ZrRuSi (space group Imm2)
functional: LDA
density of states within about 0.2 eV of the Fermi level: 0.908 states/eV per atom

CrS (space group P63/mmc), +1.2% biaxial strain in the (0001) plane
functional: HSE06
net magnetic moment: 0.00 μB/atom

InAl5PSb5 (space group P3m1)
functional: r²SCAN
shear modulus (Hill average): 31.08 GPa
Young's modulus (Hill average): 78.85 GPa
elastic constant C11: 101.2 GPa
elastic constant C12: 36.56 GPa
elastic constant C13: 29.91 GPa

CaFeIrGe2 (space group I-4m2), -0.75% biaxial strain in the (100) plane
functional: PBEsol
density of states within about 0.2 eV of the Fermi level: 0.693 states/eV per atom
spin polarisation near the Fermi level: -51.28 %
largest spin moment on one atom: 0.846 μB
energy relative to the unstrained cell: 1.256 meV/atom
mean in-plane stress, positive in tension: -1.627 GPa

SnSeO5 (space group C2/c), at 6 GPa
functional: optB88-vdW
hole mass (harmonic mean over directions): 2.942 m_e

LaNa2BiS4 (space group P-1), -2% uniaxial strain along [001]
functional: MACE-MPA-0 (machine-learned potential)
energy relative to the unstrained cell: 1.545 meV/atom
uniaxial stress, positive in tension: -1.022 GPa

IrBO3 (space group R-3c)
functional: HSE06
lattice constant a: 4.678 Å
lattice constant c: 14.55 Å
density: 9.068 g/cm³
mean distance to the nearest neighbour: 1.509 Å

Mg4CdHgS6 (space group P2/m)
functional: optB88-vdW
volume: 19.2 Å³/atom

γ-PbGe4O9, +2.4% uniaxial strain along [100]
functional: HSEsol
calculated band gap: 5.18 eV

UPdAs2 (space group P4/nmm)
functional: HSE12s
net magnetic moment: 0.44 μB/atom

cinnabar-type HgO, -0.75% biaxial strain in the (10-10) plane
functional: r2SCAN+D3(BJ)
energy relative to the unstrained cell: 0.572 meV/atom
mean in-plane stress, positive in tension: -0.546 GPa

K2PuCl6 (space group P-3m1)
functional: HSE06
volume: 30.8 Å³/atom
expt.: K2PuCl6 (C2/m): volume = 31.14 Å³/atom (diffraction)

CaMg5Se6 (space group C2/m), -0.8% biaxial strain in the (100) plane
functional: GLLB-SC
hole mass (harmonic mean over directions): 0.461 m_e

CrRh4 (space group I4/m), -2% biaxial strain in the (001) plane
functional: r²SCAN
volume: 13.4 Å³/atom

GeHfO3 (space group P4mm)
functional: HSE06
remark: doubtful: two programs disagree under PBEsol
refractive index at 193 nm: 2.853

Pb2STe (space group R3m), R3m order with 38% unlike pairs
functional: HSE06
calculated band gap: 0.92 eV